Computed values

tetragonal SiW (P4/nmm) / DFT (r2SCAN) / (ρλ)_ab 27.01 10⁻¹⁶ Ω m² / product of resistivity and electron mean free path along the c direction 26.16 10⁻¹⁶ Ω m²
rhombohedral TiNBr (R-3m) / rVV10 / mean atomic volume 17 A^3/atom; vs experiment: TiNBr (Pmmn): volume = 18.26 Å³/atom (diffraction)
trigonal Cu2ZrP2 (P-3m1) / WC / formation enthalpy -0.7 eV per atom
monoclinic CSi5 (C2/m) / MACE-MPA-0 (machine-learned potential) (remark: doubtful: it relaxed to a cell whose proportions differ from the given one's by over 8%) / mean atomic volume 16 A^3/atom
monoclinic In5N2PSbAs (Cm) / DFT (r2SCAN) / mean bond length at the As site for 4-fold coordination 2.607 angstrom / mean bond length at the Sb site for 4-fold coordination 2.774 angstrom
Ta2ZrSi6 (C222) / hybrid DFT (HSE06) / computed Eg 0.0 eV
NbTaV (Imma) / r2SCAN+rVV10 / average DOS within approximately ±0.2 eV of the Fermi level 1.237 states/eV per atom
hexagonal KBeSb (P6_3/mmc) / DFT (PBEsol) / mean atomic volume 27 A^3/atom
tetragonal CaIrSn (P4/nmm) / MACE-MPA-0 (machine-learned potential) / elastic constant C44 19.33 GPa / νH 0.284 / longitudinal acoustic velocity (polycrystalline average) 3.180 km s⁻¹ / isotropic aggregate VS 1.748 km s⁻¹ / elastic Debye temperature θD 202.1 K
La2Ag (I4/mmm) / DFT (PBEsol) / mean atomic volume 28 A^3/atom
orthorhombic YPd (Cmcm), +2.4% [010] uniaxial strain, lateral dimensions fixed / DFT (r2SCAN) / lowest optical phonon frequency at Γ (imaginary shown as negative) 89.57 cm-1
orthorhombic Al2Ga2AsSb3 (Pmm2) / DFT (r2SCAN) / formation enthalpy -0.3 eV per atom